[r²SCAN+U] CrO₃V in R3̄: volume = 10 Å³ per atom
[r²SCAN+rVV10] RbNpCl6 in P-31c: volume = 32 Å³ per atom
[r²SCAN+rVV10] Rb2MoO2S2 in C2/c: volume = 25 Å³ per atom
[r²SCAN] Eu3GdAl8 in R3m: volume = 21 Å³ per atom
[r²SCAN] Ac₃Li₂O₉Os in P3̄m1: volume = 13 Å³ per atom
[r²SCAN] NbZn₄Zr₃ in P4/mmm: volume = 18 Å³ per atom
[r²SCAN+U] Fe2OF3 in Amm2: volume = 12 Å³ per atom
[r²SCAN] Co₅CuGa₄ in P4/mmm: volume = 12 Å³ per atom
[r²SCAN] Al₂La₂Zn₁₅ in R3̄m: volume = 16 Å³ per atom
[r²SCAN+rVV10] C₇H₈Cl₃N₄ORe in P1̄: volume = 12 Å³ per atom; vs observed: volume = 12.35 Å³/atom (293 K, diffraction)
[r²SCAN+rVV10] AuBi₂ in Pa3̄: volume = 28 Å³ per atom
[r²SCAN] Pt₆TaTi in P4/mmm: volume = 15 Å³ per atom
[r²SCAN+rVV10] NbBrCl3 in C2/m: volume = 26 Å³ per atom
[r²SCAN+rVV10] CuK₅S₂Te in P4/mmm: volume = 40 Å³ per atom
[r²SCAN] MnSi₂Y in P2₁/m: volume = 17 Å³ per atom
[r²SCAN+rVV10] NpRb₂Se₄Sn in P2/m: volume = 31 Å³ per atom
[r²SCAN] Mg14MnCu in P-6m2: volume = 21 Å³ per atom
[r²SCAN] AsCaRh₆Sb₃ in P6̄m2: volume = 17 Å³ per atom
[r²SCAN] Ba₃MoO₉Y₂ in P3̄m1: volume = 15 Å³ per atom
[r²SCAN] HfPt₇Si₂ in I4/mmm: volume = 16 Å³ per atom
[r²SCAN] Ba2MgPd2 in C2/m: volume = 29 Å³ per atom
[r²SCAN] LaMgGe2 in I41/amd: volume = 23 Å³ per atom
[r²SCAN+rVV10] AgBr₆LiPd in P3̄1c: volume = 25 Å³ per atom
[r²SCAN] Ag₃Au₂Zn₃ in Pmmm: volume = 16 Å³ per atom